Calculated properties

With r2SCAN+D3(BJ), we obtain for I6Na2Te in P-31m, trigonal a cell volume per atom of 39 A^3/atom.
Calculations on ordered KI1.5Br0.5 in C2/m, monoclinic with PBEsol yield a cell volume per atom of 50 A^3/atom.
With PBEsol, we obtain for BaO3Sb in R-3, rhombohedral (-0.75% isotropic strain within the (11-20) plane) a cell volume per atom of 15 A^3/atom.
With PET-OMAD-S (machine-learned potential), we obtain for Cr3Si-type Mo3Pt a cell volume per atom of 15 A^3/atom. Measurements on it find a volume of 15.50 Å³/atom (diffraction).
Calculations on ClLiO2 in C2/c, monoclinic with r2SCAN yield a cell volume per atom of 12 A^3/atom. Measurements on ClLiO2 (P42/ncm) find a volume of 14.35 Å³/atom (293 K, diffraction).
Calculations on Al2BaO6Sn in P-3m1, trigonal with SevenNet-0+D3(BJ) (machine-learned potential) yield a cell volume per atom of 13 A^3/atom.
With EAM (force field), we obtain for Co3Pd in Immm a cell volume per atom of 12 A^3/atom.
With PET-OMat-S (machine-learned potential), we obtain for N3Ta4 in I4/mmm, tetragonal (+1.6% uniaxial strain parallel to [001]) a cell volume per atom of 12 A^3/atom.
Calculations on Ga4NP3 in Amm2, orthorhombic with GFN1-xTB (tight binding) yield a cell volume per atom of 20 A^3/atom.
Calculations on CsNaK2I4 in P2/m with r2SCAN yield a cell volume per atom of 46 A^3/atom.
With PET-MAD-S 1.6 (machine-learned potential), we obtain for AgCaF6Sc in P3, trigonal a cell volume per atom of 12 A^3/atom.
Calculations on Cr2NiO6Sn in R3, rhombohedral with HSE06 yield a cell volume per atom of 10 A^3/atom.
With HISS, we obtain for HgIn4Sb4S in R3m a cell volume per atom of 33 A^3/atom.
With BEEF-vdW, we obtain for HfN6Nb3V2 in P3m1, trigonal a cell volume per atom of 10 A^3/atom.
With MACE-MPA-0+D3(BJ) (machine-learned potential), we obtain for lithium thioindate in R-3m, rhombohedral a cell volume per atom of 18 A^3/atom. In the lab, LiInS2 (Pna21) shows a volume of 22.43 Å³/atom (diffraction).
With PET-OMat-S (machine-learned potential), we obtain for CoSi2Zr2 in C2/m, monoclinic (-2% uniaxial strain parallel to [100]) a cell volume per atom of 16 A^3/atom.
Calculations on CaVB4 in P6/mmm with WC yield a cell volume per atom of 9 A^3/atom.
Calculations on As2CaO8Pt in C2/m, monoclinic (-1% isotropic strain within the (001) plane) with r2SCAN+SOC yield a cell volume per atom of 13 A^3/atom.
Calculations on ClEuF in P4/nmm, tetragonal with PBEsol+U yield a cell volume per atom of 19 A^3/atom.
With r2SCAN, we obtain for O6PbSnTi2 in I4mm, tetragonal a cell volume per atom of 13 A^3/atom.
Calculations on BaAuZn2Ga in I4mm with r2SCAN+rVV10+SOC yield a cell volume per atom of 22 A^3/atom.
With PET-MAD-S 1.6 (machine-learned potential), we obtain for ordered Be2Zr0.5Ti0.5 in Immm, orthorhombic (-0.5% isotropic strain within the (001) plane) a cell volume per atom of 13 A^3/atom.
Calculations on IrMo2Rh in P4/mmm, tetragonal with PET-MAD-S 1.6 (machine-learned potential) yield a cell volume per atom of 15 A^3/atom.
Calculations on Pb2TeI2 in R-3m with optB88-vdW yield a cell volume per atom of 41 A^3/atom.